First-principles data

orthorhombic C<sub>4</sub>H<sub>6</sub>I<sub>2</sub>N<sub>2</sub>Zn [Cmcm] | DFT (LDA) | calculated smallest direct gap 3.699 eV
TiCoGe [P63mc] | DFT (r2SCAN) | formation energy -0.52 eV per atom
trigonal AuRh<sub>2</sub> [P-3m1] | RPA@PBEsol (remark: doubtful: it includes the strain energy of another functional's geometry) | formation energy 0.15 eV per atom
cubic Nb<sub>2</sub>Ta [Fd-3m] | PET-OMat-S (machine-learned potential) | shear modulus (Hill average) 35.72 GPa | Young's modulus (Hill average) 100.4 GPa | elastic constant C11 215.6 GPa | elastic constant C12 159.5 GPa | elastic constant C44 42.02 GPa | Poisson's ratio (Hill average) 0.406
hexagonal Lu [P6<sub>3</sub>/mmc] | DFT (LDA) | calculated band gap 0.00 eV [experiment: band gap 0 eV (a metal, no gap)]
monoclinic PbGe<sub>3</sub>Te<sub>4</sub> [Pm] | DFT (PBEsol) (remark: doubtful: the cells may differ in a second way, such as a distortion that only some of them made, so their differences needn't come from the stated change) | onset of strong absorption (10 per μm) 0.874 eV | reflectance at 589 nm 67.56 % | refractive index at 589 nm 4.448 | extinction coefficient at 589 nm 5.017 | refractive index at 193 nm 1.017 | extinction coefficient at 193 nm 1.914
ScLi4Sn [F-43m] | r2SCAN-L | density of states within about 0.2 eV of the Fermi level 0.863 states/eV per atom
Na2FeH4 [Fmmm], spins 120° spiral | DFT (LDA) | net magnetic moment 0.00 μB per atom
Sc3Rh2Pt [P4/mmm] | DFT (r2SCAN) | calculated band gap 0.00 eV
orthorhombic WVB<sub>2</sub> [Amm2] | PET-OMat-S (machine-learned potential) | lowest optical phonon at the zone centre (negative if imaginary) 218.7 cm⁻¹
tetragonal SnMnAg<sub>2</sub>S<sub>4</sub> [I-4] | hybrid DFT (HSE06) | volume 24.0 Å³ per atom
hexagonal GaNbMnC [P-6m2] | PET-OMat-S (machine-learned potential) | elastic constant C44 115.1 GPa | Poisson's ratio (Hill average) 0.237 | longitudinal speed of sound in a polycrystal 6.123 km/s | transverse speed of sound in a polycrystal 3.594 km/s | elastic Debye temperature 504.9 K
tetragonal Ni<sub>4</sub>HfS<sub>4</sub> [I-42m], under biaxial strain of +1% in the (110) plane | DFT (r2SCAN) | strain normal to the (110) plane -1.186 %
tetragonal PbSnPd<sub>5</sub> [P4/mmm], uniaxially strained by +0.5% along [001] | DFT (r2SCAN) | mean transverse strain -0.200 %
tetragonal Li<sub>3</sub>Ag<sub>5</sub> [P4/mmm], under 9 GPa | DFT (PBEsol) | density of states within about 0.2 eV of the Fermi level 0.319 states/eV per atom
monoclinic ordered Mg<sub>0.5</sub>Zn<sub>0.5</sub>S<sub>0.5</sub>Se<sub>0.5</sub> [P2/m] | DFT (r2SCAN) | density of states within about 0.2 eV of the Fermi level 0.128 states/eV per atom